Calculations on cubic Fe3Mn in Fm-3m with DFT-r2SCAN yield a heat of formation of 0.12 eV atom⁻¹.
With DFT-r2SCAN, we obtain for hexagonal Ir2FeB in P-6m2 a volume of 12.1 Å^3/atom.
With DFT-r2SCAN, we obtain for Co3Ni3Cu in R-3m (remark: the magnetic order is undecided) a largest atom-resolved magnetic moment of 1.94 μ_B, a μ_0M_s of 1.18 T, a magnitude of the spin polarization at the Fermi level of 59 % and an energy of the lowest non-ferromagnetic order relative to the ferromagnetic state of 0.0 meV per magnetic atom.
Calculations on Co2IrO6 in P-31m with r2SCAN+rVV10 yield a ρ of 7.32 g cm⁻³, an energy above the convex hull of competing phases of 222 meV atom⁻¹ and an atomisation energy per atom of 4.79 eV atom⁻¹.
With DFT-HSE06, we obtain for monoclinic Na3BO3 in P2_1/c a theoretical band gap of 4.83 eV.
With DFT-r2SCAN, we obtain for tetragonal SeBr2 in P4_2/mnm a net spin moment of 0.00 μB per atom.
With r2SCAN+rVV10, we obtain for monoclinic AlMoO7P in P2_1 a ρ of 3.24 g cm⁻³, an energy above the convex hull of competing phases of 69 meV atom⁻¹ and an atomisation energy per atom of 5.83 eV atom⁻¹.
Calculations on hexagonal NaK2P in P6_3/mmc with DFT-r2SCAN yield a net spin moment of 0.00 μB per atom.
With DFT-r2SCAN, we obtain for a (100)-oriented monoclinic PrH3 surface in C2/m a γ_surf of 0.86 J m-2.
Calculations on 9R-RuBaO3 with DFT-r2SCAN (remark: the magnetic order is undecided) yield a net spin moment of 0.13 μB per atom. Experiment gives RuBaO3 (3C cubic perovskite, Pm-3m) a saturation moment per atom of 0.16 μB.
With DFT-r2SCAN, we obtain for a (120)-oriented orthorhombic Zr3O surface in Imma a γ_surf of 1.88 J m-2.
With DFT-r2SCAN, we obtain for Cs2PtI4Cl2 in C2/m a rigidity modulus of 4 GPa and a Young's modulus of elasticity of 10 GPa.